PtLaBr in P-3m1
functional: rVV10
volume: 30.1 Å³/atom

GaIn3SbAs3 in Amm2
functional: r2SCAN
volume: 28.6 Å³/atom

Cd2ZnS2Te in Cm
functional: r2SCAN
volume: 26.1 Å³/atom

Zn2AuNb in Cmmm
functional: r2SCAN+SOC
volume: 15.7 Å³/atom

MoLi2OF5 in Cm
functional: PBEsol
volume: 10.6 Å³/atom

MoGe in Pm-3m
functional: MS2
volume: 14.8 Å³/atom

LiNa3Cs2AsP in Pm
functional: HSE06
volume: 31.4 Å³/atom

HfMgSiO5 in Cc
functional: PBEsol
volume: 12.2 Å³/atom

ilmenite NbNaO3
functional: PET-OMat-S (machine-learned potential)
volume: 13.5 Å³/atom
experimental value: volume = 12.83 Å³/atom (diffraction)

ZnCuPt in I4mm
functional: PET-OMat-S (machine-learned potential)
volume: 13.7 Å³/atom

NbW2CN2 in Cm
functional: BEEF-vdW
volume: 10.6 Å³/atom

A15 Mo3Pt in Pm-3n
functional: PET-OMAD-S (machine-learned potential)
volume: 15.2 Å³/atom
experimental value: volume = 15.50 Å³/atom (diffraction)